First-principles data

[PET-OMat-S (machine-learned potential)] monoclinic silver carbonate (Ag2CO3) (C2/m) (remark: doubtful: it relaxed to a cell whose proportions differ from the given one's by over 8%): atomic volume = 14.1 Å3/atom [experiment: Ag2CO3 (P21/m): volume = 12.57 Å³/atom (diffraction)]
[GGA-PBE] cubic PbZrBa2O6 (Fm-3m), biaxially strained by -2% in the (111) plane: atomic volume = 15.6 Å3/atom
[PET-OMat-S (machine-learned potential)] rhombohedral PZT 50/50 (Pb2ZrTiO6) (R3m): atomic volume = 13.9 Å3/atom
[LDA] rhombohedral AlInO3 (R3), biaxially strained by +1.5% in the (0001) plane: atomic volume = 10.8 Å3/atom
[SevenNet-l3i5 (machine-learned potential)] tetragonal La3Si2 (P4/mbm), biaxially strained by -2.4% in the (001) plane: atomic volume = 27.4 Å3/atom
[SCAN] rocksalt titanium carbide, under 7.5 GPa pressure: atomic volume = 9.8 Å3/atom [experiment: TiC (Fm-3m) at ambient pressure: volume = 10.13 Å³/atom (diffraction)]
[r²SCAN] orthorhombic Hf2SnBaO6 (Pmm2): atomic volume = 14.3 Å3/atom
[GGA-PBE] cubic iron monoaluminide (FeAl) (Pm-3m), biaxially strained by +1.2% in the (001) plane: atomic volume = 12.0 Å3/atom [experiment: unstrained FeAl (Pm-3m): volume = 12.32 Å³/atom (diffraction)]
[SevenNet-l3i5 (machine-learned potential)] ZrPbS (P4/nmm): atomic volume = 21.3 Å3/atom
[GGA-PBE] cubic Al6FeEr4Si6 (Im-3m): atomic volume = 17.1 Å3/atom
[GGA-PBEsol] IrCoAl2 (P4/mmm): atomic volume = 12.4 Å3/atom
[GGA-PBE] hexagonal In2CdGeO6 (P-6m2): atomic volume = 13.7 Å3/atom
[CHGNet 0.3.0 (machine-learned potential)] Co2PdPtCu4 (P4mm), at 5 GPa: atomic volume = 12.3 Å3/atom
[SevenNet-0 (machine-learned potential)] CdZn9 (Amm2), -0.75% biaxial strain in the (001) plane (remark: doubtful: it relaxed to a cell whose proportions differ from the given one's by over 8%): atomic volume = 16.1 Å3/atom
[SevenNet-0+D3(BJ) (machine-learned potential)] 3R-MoSSe (R3m), -2% biaxial strain in the (0001) plane: atomic volume = 18.1 Å3/atom
[MACE-MPA-0 (machine-learned potential)] tetragonal Ga2CdPdCa (P4/nmm): atomic volume = 21.4 Å3/atom
[LDA] monoclinic NiTi3Si4 (Pm): atomic volume = 13.4 Å3/atom
[LDA] HfZrNb2W2 (Pmma): atomic volume = 18.2 Å3/atom
[GGA-PBEsol] tetragonal AgTi2 (I4/mmm), biaxially strained by +2% in the (001) plane: atomic volume = 16.8 Å3/atom
[LAK] beta-brass (CuZn) (Pm-3m): atomic volume = 13.2 Å3/atom [experiment: volume = 12.77 Å³/atom (diffraction)]
[PET-MAD-S 1.6 (machine-learned potential)] titanium aluminum carbide 312 MAX phase, biaxially strained by -0.5% in the (0001) plane: atomic volume = 12.7 Å3/atom
[GGA-PBE] monoclinic MoWCa2O8 (C2), -1.2% axial strain in the [010] direction: atomic volume = 14.2 Å3/atom
[MACE-MPA-0+D3(BJ) (machine-learned potential)] monoclinic Sn3HfO8 (Cm): atomic volume = 14.3 Å3/atom
[PET-OMat-S (machine-learned potential)] hexagonal AgRu (P-6m2): atomic volume = 15.6 Å3/atom